First-principles data

Q: What does r2SCAN+SOC give for a neutral Th vacancy in ThAgPO (space group P4/nmm) (32-atom cell)?
A: The near-Fermi-level density of states (DOS, window half-width ≈ 0.4 eV) is 0.351 states/eV per atom.

Task: estimate the LDA result for an ultrathin sheet of tin monoxide (space group Pmn2_1, orthorhombic) (1 ML) (remark: doubtful: it relaxed to a cell whose proportions differ from the given one's by over 8%).
Answer: ionization potential (IP) 5.64 eV
Experiment gives SnO (P4/nmm) an ionisation energy of 4.65 eV (film, p-type, measured in air, photoelectron spectroscopy in air).

Q: What does r²SCAN give for half-Heusler YAuPb (110) (slab thickness = 11.9 Å)?
A: The near-Fermi-level density of states (DOS, window half-width ≈ 0.2 eV) is 0.373 states/eV per atom.

Task: estimate the GGA-PBE result for Hf12As2S19Se3 (space group R3) (middle pair) (remark: doubtful: it includes the strain energy of another functional's geometry).
Answer: pair binding energy (negative = bound) -0.225 eV

Task: estimate the vdW-DF2 result for the point defect O_i[0] in sodium manganese dioxide (space group P2/c, monoclinic) (32-atom cell, chemical potentials of the pure elements) (remark: doubtful: it includes the strain energy of another functional's geometry).
Answer: E_form 1.79 eV

Task: estimate the GGA-PBE result for Sn2Si3Ge5 (space group Cm, monoclinic).
Answer: lattice parameter a 7.152 Å, lattice constant b 4.129 Å and unit-cell edge length c 17.09 Å

Q: What does PET-OMat-S (machine-learned potential) give for the point defect Ga_Se[0] (site 1 of 2) in Ga4TeSe2S (space group P3m1, trigonal) (32-atom cell, chemical potentials of the pure elements) (remark: doubtful: it includes the strain energy of another functional's geometry)?
A: The E_form is 2.75 eV.

Q: What does r2SCAN+rVV10 give for Ir2AlGa (space group P4/mmm)?
A: The near-Fermi-level density of states (DOS, window half-width ≈ 0.4 eV) is 0.265 states/eV per atom.

Task: estimate the GGA-PBEsol result for O substituting for N (site 2 of 4) in Ge3Si3N8 (space group C2) (1 in 16).
Answer: net spin magnetic moment per cell 0.999 Bohr magnetons and largest local magnetic moment (spin contribution) 0.326 Bohr magnetons

Task: estimate the WC result for KMg2Zn2AsO3 (space group Amm2, orthorhombic) (remark: doubtful: the cell and its end members may not have kept one structure).
Answer: mixing enthalpy with respect to P-6m2 KZn4AsO3 and P-6m2 KMg4AsO3 -39.17 meV per atom

Q: What does PET-OMat-S (machine-learned potential) give for indium antimonide (001) (space group Pa-3, cubic) (slab thickness = 11.9 Å)?
A: The surface energy γ is 0.28 J m-2.

Task: estimate the GGA-PBEsol result for the (110) face of In4AlN5 (indium aluminum nitride) (space group C2/m, monoclinic) (slab thickness = 9.1 Å).
Answer: surface energy γ 1.87 J m-2

Task: estimate the LDA result for the (010) face of PtNiGe2 (platinum nickel germanide) (space group Pmc2_1, orthorhombic) (slab thickness = 18.2 Å).
Answer: near-Fermi-level density of states (DOS, window half-width ≈ 0.2 eV) 0.448 states/eV per atom

Q: What does PBE0@PBE give for an ultrathin sheet of Sn3Ge5S4Se4 (space group Pm, monoclinic) (thickness of 2 layers) (remark: doubtful)?
A: The conduction band minimum below the vacuum level is 3.77 eV.

Task: estimate the GGA-PBEsol result for face-centered cubic iridium (001) (slab thickness = 5.8 Å).
Answer: work function 5.46 eV
Experimentally, the (001) surface of Ir (Fm-3m) has a work function of 5.67 eV (fcc, single crystal, (001) face).

Q: What does r2SCAN0+D4 give for Hg3BiSbS2Cl8 (space group Cm, monoclinic) (remark: doubtful: it includes the strain energy of another functional's geometry)?
A: The mixing enthalpy with respect to C2/m Hg3Bi2S2Cl8 and C2/m Hg3Sb2S2Cl8 is 0.263 meV per atom.

Task: estimate the optB88-vdW result for the point defect Sn_Ti in titanium nitride (space group I4/mmm, tetragonal) (+2.25% (001) epitaxial strain, dopant fraction 1/16).
Answer: near-Fermi-level density of states (DOS, window half-width ≈ 0.4 eV) 0.410 states/eV per atom

Task: estimate the r²SCAN result for an ultrathin sheet of Al8Te4SeS3.
Answer: mean distance to the closest neighbouring atom 2.499 Å, vertical distance between the top and bottom atoms 5.016 Å, lattice parameter a 7.718 Å, mean interatomic distance between selenium and its 3 nearest neighbouring atoms 2.511 Å and mean interatomic distance between sulfur and its 3 nearest neighbouring atoms 2.394 Å

Q: What does GGA-PBEsol give for intermetallic TiNb (110) (space group I4_1/amd, tetragonal) (slab thickness = 4.6 Å)?
A: The work function is 4.43 eV.

Task: estimate the GGA-PBEsol result for Zn2PI (11-20) (space group R3m, rhombohedral) (slab thickness = 6.0 Å).
Answer: mean distance to the closest neighbouring atom 2.350 Å, slab thickness d between the centres of the outermost atoms 4.456 Å and minimum distance between any two atoms 2.230 Å

Q: What does r²SCAN give for the point defect La_Ca in calcium hydride fluoride (space group F-43m, cubic) (substituted fraction x = 1/8)?
A: The net spin magnetic moment per cell is 1 Bohr magnetons and the largest local magnetic moment (spin contribution) is 0.136 Bohr magnetons.

Task: estimate the PET-OMat-S (machine-learned potential) result for 4H-silicon carbide (space group P6_3mc, hexagonal).
Answer: volume 10.5 Å3/atom
As measured, SiC (R3m) has a volume of 10.33 Å³/atom (diffraction).

Task: estimate the mBJ result for the point defect V_Sn[0] (6-fold site) in γ-tin nitride (cell size N_atoms = 28) (remark: doubtful: the moment doesn't fit the electron count, so bands are partly filled on this k-mesh).
Answer: net spin magnetic moment per cell 4.114 Bohr magnetons and largest local magnetic moment (spin contribution) 0.587 Bohr magnetons

Q: What does PBE+D3(BJ) give for the point defect Sc_Ti in 1T-titanium disulfide (25% Sc doping, +3% biaxial strain in the (0001) plane)?
A: The lattice parameter a is 3.458 Å, the unit-cell edge length c is 5.436 Å, the average distance from the dopant site to its 6 nearest neighbors is 2.515 Å and the change in cell volume per atom is -0.222 %.

Task: estimate the LDA result for Zn substituting for Li in antifluorite Li2S (space group Fm-3m) (1 in 32).
Answer: calculated largest energy gap near the Fermi level 2.882 eV and calculated highest occupied to lowest unoccupied eigenvalue gap 0.062 eV

Task: estimate the GGA-PBE result for a neutral N interstitial in GeSi5N8 (space group Pm) (28-atom cell, from the pure elements).
Answer: E_form 5.18 eV

Q: What does GGA-PBEsol give for the (11-20) surface of ZrSiC2 (space group P3m1) (8.3 Å film)?
A: The work function is 4.00 eV.

Q: What does GGA-PBE give for KNaSbNbO6 (space group F-43m, cubic)?
A: The bulk modulus K is 167 GPa.

Q: What does PBE+D3(BJ) give for Bi4Sb4Se6Te5S (space group Pm, monoclinic)?
A: The mean interatomic distance between tellurium and its 3 nearest neighbouring atoms is 2.991 Å and the mean interatomic distance between sulfur and its 3 nearest neighbouring atoms is 2.761 Å.

Q: What does PBE0@PBE give for SnSiO4 (space group Cmmm, orthorhombic)?
A: The calculated energy band gap is 4.74 eV.

Task: estimate the GGA-PBEsol result for a neutral O vacancy (next to 3 Al and 1 Mg) in MgCdAl4O8 (space group F-43m) (28-atom cell, from the pure elements).
Answer: E_form 6.78 eV

Task: estimate the HSE06@PBE result for LiAgIn2S4 (lithium silver indium sulfide) (space group C2, monoclinic).
Answer: calculated energy band gap 2.33 eV